DFT results

Task: estimate the HSE06 result for As4In6PSb in R3, #146.
Answer: calculated E_g^dir 0.304 eV

Task: estimate the PBE0@PBE result for zinc-blende BP in F-43m.
Answer: calculated E_g^dir 4.955 eV
In the lab, BP (F-43m) shows a smallest direct gap of 4.25 eV (film, photo- and electroreflectance).

Q: What does PBE+U give for B6Gd3SiW in Cmcm, #63?
A: The ΔE_f is -0.47 eV atom⁻¹.

Task: estimate the PBEsol result for RbAlO2 in Fd-3m (on the lattice of CsAlO2) (remark: without LO-TO splitting).
Answer: highest Γ-point phonon frequency 904 cm^-1

Q: What does SevenNet-0 (machine-learned potential) give for Ag2NiSn in Pm, #6?
A: The bulk modulus is 77 GPa.

Task: estimate the r2SCAN result for ruthenium metal in Fm-3m, #225.
Answer: bulk modulus 333 GPa
When Ru (P63/mmc) is measured, the bulk modulus is 320.8 GPa (298 K, isothermal).

Q: What does PBEsol give for Au7Pd in Cmmm, #65 (-3% uniaxial strain along [100])?
A: The mean atomic volume is 16.8 Å3/atom.

Task: estimate the PBEsol result for rhombohedral lanthanum aluminum oxide (remark: doubtful).
Answer: direction-averaged hole mass m_h (harmonic mean) 1.624 m_e

Task: estimate the PBE result for Al3B2N6Y in P3m1, #156.
Answer: mean atomic volume 10.2 Å3/atom

Task: estimate the LDA result for MnTe2Zn in P-3m1, #164 (remark: not the ground state).
Answer: mean atomic volume 22.5 Å3/atom

Task: estimate the rSCAN result for Mg3Zn2Cd3S8 in Pm (remark: doubtful: it includes the strain energy of another functional's geometry).
Answer: ΔE_f -1.15 eV atom⁻¹

Q: What does PBE+D3(BJ) give for Al2SeS in P-6m2 (+0.75% biaxial strain in the (0001) plane)?
A: The calculated band gap E_g is 1.23 eV.

Task: estimate the PBEsol result for cubic cesium lead tribromide (+1.2% uniaxial strain along [110]).
Answer: electron effective mass m* 0.19 m_e

Q: What does PBEsol give for CaMgO2 in R-3m, #166 (+2% biaxial strain in the (11-20) plane)?
A: The cell parameter along the c axis is 15.94 Å, the density ρ is 3.404 g/cm3, the average distance from each atom to its closest neighbor is 2.225 Å, the shortest O nearest-neighbour distance is 2.185 Å, the longest O bond length in the first coordination shell is 2.355 Å and the strain component in the direction normal to (11-20) is -1.160 %.

Task: estimate the GFN1-xTB (tight binding) result for SiGe7 in P-43m (-2% biaxial strain in the (110) plane).
Answer: lowest zone-center optical phonon frequency (negative if imaginary) 53.55 cm^-1

Task: estimate the HSE06@PBE result for a two-dimensional (2D) nanosheet of gallium(II) selenide (-1% biaxial strain in its plane).
Answer: calculated E_g^dir 3.385 eV

Task: estimate the PBE result for wurtzite gallium(III) arsenide (+2.4% uniaxial strain along [11-20]) (remark: without LO-TO splitting).
Answer: highest Γ-point phonon frequency 254 cm^-1
In the lab, GaAs (P63mc) shows a highest zone-centre phonon of 267 cm⁻¹ (nanostructure, Raman scattering at room temperature).

Q: What does WC give for NbScSe3 in R-3, #148 (remark: doubtful)?
A: The density of electronic states g(E) within roughly 0.2 eV on either side of the Fermi level is 0.564 states/eV per atom.

Q: What does PBE give for RhCu in Pm-3m?
A: The mean atomic volume is 13.2 Å3/atom.

Q: What does PET-OMat-S (machine-learned potential) give for a sheet of Cu2WS4 (+1% uniaxial strain in its plane, at right angles to a shortest lattice vector)?
A: The lowest zone-center optical phonon frequency (negative if imaginary) is 90.03 cm^-1.

Q: What does PBEsol give for MnPtSb in P42/mmc, #131?
A: The ΔE_f is -0.13 eV atom⁻¹.

Q: What does PBE give for BaSrTi2O6 in Fm-3m (-1.6% uniaxial strain along [001])?
A: The mean atomic volume is 12.6 Å3/atom.

Task: estimate the PBE result for copper(I) aluminate in P4mm, #99.
Answer: density ρ 4.652 g/cm3, average distance from each atom to its closest neighbor 1.944 Å, a-axis length 3.633 Å, cell parameter along the c axis 3.314 Å and mean distance between the aluminum site and the 4 closest atoms 1.818 Å
In experiments on CuAlO2 (rhombohedral, R-3m), the density is 5.104 g/cm³ (X-ray).

Q: What does MACE-MPA-0+D3(BJ) (machine-learned potential) give for HfO6SnZn2 in R3, #146?
A: The elastic constant C44 is 76.09 GPa, the ν (Hill average) is 0.271, the polycrystalline longitudinal elastic wave velocity v_l is 5.784 km s⁻¹, the transverse wave speed c_T in a polycrystalline solid is 3.241 km s⁻¹ and the elastic-constant Debye temperature T_D is 473.9 K.

Q: What does PBE give for zirconium mononitride in P63/mmc, #194 (remark: doubtful)?
A: The ⟨v_F⟩ is 5.677 10⁵ m/s.

Q: What does PBE give for In6AsSb5 in P-4m2?
A: The a-axis length is 4.647 Å, the cell parameter along the c axis is 19.62 Å, the density ρ is 5.380 g/cm3 and the average distance from each atom to its closest neighbor is 2.832 Å.

Task: estimate the rev-vdW-DF2 result for MoS4V in P-6m2, #187 (+2% biaxial strain in the (0001) plane).
Answer: mean atomic volume 18.0 Å3/atom

Q: What does rigid-ion Morse (force field) give for MgZnO2 in R-3m (-1.5% biaxial strain in the (0001) plane)?
A: The total energy per atom referenced to zero strain is 4.940 meV per atom and the direction-averaged in-plane stress σ_ip (positive for tension) is -5.872 GPa.

Q: What does PBEsol give for Ba2HfO6Zr in P4/mmm, #123 (-2.4% biaxial strain in the (110) plane, other dimensions held)?
A: The total energy per atom referenced to zero strain is 23.26 meV per atom and the direction-averaged in-plane stress σ_ip (positive for tension) is -10.98 GPa.

Q: What does SCAN give for FeNi in P3m1, #156?
A: The density of electronic states g(E) within roughly 0.2 eV on either side of the Fermi level is 0.823 states/eV per atom, the electron spin polarization in an energy window around E_F is -66.41 % and the max. atomic spin moment m_s is 2.806 μB.
In experiments on FeNi (alloy, Fm-3m), the ordered moment is 2.6 μB (for Fe, neutron diffuse scattering).

Q: What does PBEsol give for Co3PtSi4 in Amm2, #38 (+2.25% shear strain between [100] and [001])?
A: The magnetization M is 0.17 μ_B/atom.

Q: What does PBEsol give for Cr3N4W in P-6m2, #187 (remark: doubtful)?
A: The density of electronic states g(E) within roughly 0.2 eV on either side of the Fermi level is 0.665 states/eV per atom.